crystal	symmetry	case	functional	remark	result	experimental value
Ti5Pb	P2/m, No. 10	-	r²SCAN	-	density 6.786 g/cc; average distance from each atom to its closest neighbor 2.852 Å; average bond length from Pb to its 12 closest atoms 3.007 Å	-
CaBeSbH	P3m1, No. 156	-	WC	-	calculated smallest direct gap 1.792 eV	-
CaZn2P2	P-3m1, No. 164	+3% uniaxial deformation along [11-20]	PET-MAD-S 1.6 (machine-learned potential)	-	volume 19.4 A^3/atom	unstrained CaZn2P2 (P-3m1): volume = 19.31 Å³/atom (diffraction)
TiVB4	P6/mmm, No. 191	periodic 1/1 multilayer	r²SCAN	doubtful: two programs disagree under PBEsol	ρ(300 K) 8.0 μΩ-cm	-
ScAu5Si	P4/mmm	-	r²SCAN	-	ρ(300 K) 19.0 μΩ-cm	-
CrCu3As2	P-4m2, No. 115	-	PET-OMat-S (machine-learned potential)	-	isotropic shear modulus μ (Hill approximation) 35.60 GPa; isotropic Young's modulus in the Voigt–Reuss–Hill (VRH) scheme 95.98 GPa; single-crystal elastic constant C11 152.1 GPa; single-crystal elastic constant C12 65.29 GPa; single-crystal elastic constant C13 80.51 GPa; single-crystal elastic constant C33 206.4 GPa	-
ε-indium monoselenide	P-6m2, No. 187	-1.2% equibiaxial strain in (0001)	rev-vdW-DF2	without LO-TO splitting	highest-frequency Γ mode without LO–TO splitting 223 cm-1	unstrained InSe (P-6m2): highest zone-centre phonon = 226 cm⁻¹ (Raman scattering)
Ni2Al	Cmc2_1, No. 36	under 5 GPa pressure	r²SCAN	-	DOS within ~0.2 eV of EF 0.698 states/eV per atom	-
Ba2SrPbSe4	P2/m, No. 10	-	PET-OMat-S (machine-learned potential)	-	volume 34.0 A^3/atom	-
AsSeI	P2_1/m, No. 11	-	MACE-MPA-0+D3(BJ) (machine-learned potential)	-	volume 29.7 A^3/atom	AsSeI (P21/c): volume = 30.09 Å³/atom (diffraction)
KGaSe2	I4/mcm	on the lattice of KGaPo2	HSE	-	calculated smallest direct gap 2.220 eV	-
RbBeSb	P-6m2, No. 187	-	GGA-PBEsol	-	average electron effective mass 0.46 m0	-
KHBrI	Pm	-	r²SCAN	doubtful	directionally averaged hole effective mass (harmonic mean) 0.791 m0	-
Nb4Co	Fmmm, No. 69	-	r2SCAN+rVV10	-	volume 16.3 A^3/atom	-
In2Ga4NP4As	P1, No. 1	-	r²SCAN	-	mean shortest distance from Ga to any other atom 2.151 Å	-
V4ZnC2S	P-6m2	-	LDA	-	DOS within ~0.2 eV of EF 0.662 states/eV per atom	-
Cd7Se3Te4	R3m	-	PET-MAD-S 1.6 (machine-learned potential)	-	isotropic shear modulus μ (Hill approximation) 13.15 GPa; isotropic Young's modulus in the Voigt–Reuss–Hill (VRH) scheme 35.64 GPa; single-crystal elastic constant C11 62.99 GPa; single-crystal elastic constant C12 30.96 GPa; single-crystal elastic constant C13 28.57 GPa; single-crystal elastic constant C33 66.89 GPa	-
RuPSe	P2_1/c, No. 14	-	r²SCAN	without LO-TO splitting	highest-frequency Γ mode without LO–TO splitting 382 cm-1	-
hexagonal zirconium monoxide	P-62m, No. 189	+0.8% uniaxial deformation along [1-100]	GGA-PBEsol	without LO-TO splitting	highest-frequency Γ mode without LO–TO splitting 528 cm-1	-
In2Al2As3Bi	Amm2, No. 38	-	GGA-PBEsol	-	isotropic shear modulus μ (Hill approximation) 26.34 GPa; isotropic Young's modulus in the Voigt–Reuss–Hill (VRH) scheme 68.11 GPa; νH 0.293; longitudinal acoustic velocity (polycrystalline average) 4.076 km/s; isotropic aggregate VS 2.205 km/s; Debye temperature from elastic constants 242.8 K	-
Au2AgBi3In2	C222, No. 21	-	SevenNet-l3i5 (machine-learned potential)	doubtful: it relaxed to a cell whose proportions differ from the given one's by over 8%	formation energy 0.04 eV/atom	-
Ag2Cu2TiSe4	I-42m, No. 121	at the lattice parameters of Ag2Cu2TiS4	HSE	-	calculated electronic band gap 2.13 eV	-
ZrPt2S2Te4	P3m1, No. 156	-	r2SCAN+rVV10+SOC	-	formation energy -0.59 eV/atom	-
HgTe	F-43m	-3% biaxial strain in the (001) plane	MACE-MPA-0 (machine-learned potential)	without LO-TO splitting	highest-frequency Γ mode without LO–TO splitting 104 cm-1	HgTe (zinc blende, F-43m): highest zone-centre phonon = 116 cm⁻¹ (film, 1.5 K, resonant Raman scattering)
HfAlS	P4/nmm, No. 129	at the lattice parameters of HfGaS	rev-vdW-DF2	-	DOS within ~0.2 eV of EF 0.350 states/eV per atom	-
erbium oxysulfide	P-3m1, No. 164	-	r²SCAN	-	highest spin magnetic moment among all atomic sites 2.954 μB	-
Sc3Br2ClI6	Cm	-	r2SCAN+D3(BJ)	-	calculated electronic band gap 2.67 eV	-
Ti3Pt2Si	P4/mmm, No. 123	at the lattice parameters of Ti3Pt2Ga	HSE	-	lowest q = 0 optical phonon frequency ν_opt (minus sign if imaginary) 59.11 cm-1	-
ZnInNO	Pmc2_1, No. 26	-	PET-MAD-S 1.6 (machine-learned potential)	-	average κL at 300 K 18.33 W m⁻¹ K⁻¹; isotropic average of the lattice thermal conductivity tensor at 300 K in the absence of isotopic disorder 18.68 W m⁻¹ K⁻¹	-
BaPb2Te3	P-3m1	-	HSE	-	volume 37.6 A^3/atom	-
TaNb2Pd3	P4/mmm, No. 123	-	GGA-PBEsol	without LO-TO splitting	highest-frequency Γ mode without LO–TO splitting 210 cm-1	-
VCoGe	F-43m	-	PBEsol+DMFT	-	calculated electronic band gap 0.62 eV	-